Simulation summary

Task: estimate the MACE-MPA-0 (machine-learned potential) result for GeC in P3m1 ((0001) in-plane biaxial strain of -4.5%).
Answer: volume 12 Å³/atom

Q: What does PET-MAD-S 1.6 (machine-learned potential) give for Nb4N5 in I4/m ((100) in-plane biaxial strain of -3%)?
A: The volume is 11 Å³/atom.
Measurements on unstrained Nb4N5 (I4/m) find a volume of 11.28 Å³/atom (diffraction).